{"compound": "Pb2 Pt2 Zn1", "space_group": "P3̄m1", "method": "hybrid DFT (HSE06)", "remark": "without LO-TO splitting", "highest Γ-point phonon frequency [cm⁻¹]": 187}
{"compound": "Al1 In5 Zr4", "space_group": "P4/mmm", "method": "DFT-PBEsol", "remark": "without LO-TO splitting", "highest Γ-point phonon frequency [cm⁻¹]": 194}
{"compound": "Al1 Ba1 Cu1 Lu1 O5", "space_group": "P4mm", "method": "MACE-MPA-0 (machine-learned potential)", "remark": "without LO-TO splitting", "highest Γ-point phonon frequency [cm⁻¹]": 722}
{"compound": "Co1 Nb1 Ru1 Ti1", "space_group": "F4̄3m", "method": "PET-OMat-S (machine-learned potential)", "remark": "not the ground state; without LO-TO splitting", "highest Γ-point phonon frequency [cm⁻¹]": 229}
{"compound": "Br1 C1 N1", "space_group": "P4/nmm", "system": "at 1 GPa", "method": "PET-OMAD-S+D3(BJ) (machine-learned potential)", "remark": "without LO-TO splitting", "highest Γ-point phonon frequency [cm⁻¹]": 2209, "expt.": "Br1 C1 N1 (Pmmn) at ambient pressure: highest zone-centre phonon = 2190 cm⁻¹ (polycrystal, 78 K, Raman)"}
{"compound": "Pd1 Ru3 Ti8", "space_group": "P4/mmm", "method": "DFT-PBEsol", "remark": "without LO-TO splitting", "highest Γ-point phonon frequency [cm⁻¹]": 333}
{"compound": "Au4 Mn1 S4", "space_group": "I4̄2m", "method": "MACE-MPA-0 (machine-learned potential)", "remark": "without LO-TO splitting", "highest Γ-point phonon frequency [cm⁻¹]": 245}
{"compound": "Cu1 In2 Ni2 Sn1", "space_group": "P6̄m2", "method": "DFT-PBEsol", "remark": "without LO-TO splitting", "highest Γ-point phonon frequency [cm⁻¹]": 222}
{"compound": "C₄H₅BrClN₃", "space_group": "P1̄", "system": "at 1 GPa", "method": "r²SCAN+D3(BJ)", "remark": "without LO-TO splitting", "highest Γ-point phonon frequency [cm⁻¹]": 3524}
{"compound": "As3 Lu6 P2 Sb1", "space_group": "Cm", "method": "PET-OMat-S (machine-learned potential)", "remark": "without LO-TO splitting", "highest Γ-point phonon frequency [cm⁻¹]": 285}
{"compound": "Hg1 Na1 Pb1 Sb1", "space_group": "F4̄3m", "method": "DFT-PBEsol", "remark": "without LO-TO splitting", "highest Γ-point phonon frequency [cm⁻¹]": 135}
{"compound": "Ag1 Al8 Ga4 La2 Pt1", "space_group": "I4/mmm", "method": "DFT-PBEsol", "remark": "without LO-TO splitting", "highest Γ-point phonon frequency [cm⁻¹]": 355}
{"compound": "Ag1 F2 Na1", "space_group": "Pmma", "method": "DFT-PBEsol", "remark": "without LO-TO splitting", "highest Γ-point phonon frequency [cm⁻¹]": 360}
{"compound": "La2 S1 Sb1", "space_group": "Imma", "method": "MACE-MPA-0 (machine-learned potential)", "remark": "without LO-TO splitting", "highest Γ-point phonon frequency [cm⁻¹]": 199}
{"compound": "In2Al2P3Sb", "space_group": "Cm", "method": "MACE-MPA-0+D3(BJ) (machine-learned potential)", "remark": "without LO-TO splitting", "highest Γ-point phonon frequency [cm⁻¹]": 432}
{"compound": "Au4 Cr1 Ta7", "space_group": "I4mm", "method": "PET-OMat-S (machine-learned potential)", "remark": "without LO-TO splitting", "highest Γ-point phonon frequency [cm⁻¹]": 223}